Calculated properties

Compound	Symmetry	experimental value	Theory	Cell parameter a [Å]
TiN	Fm-3m, cubic	a = 4.238 Å (rocksalt)	r2SCAN	4.239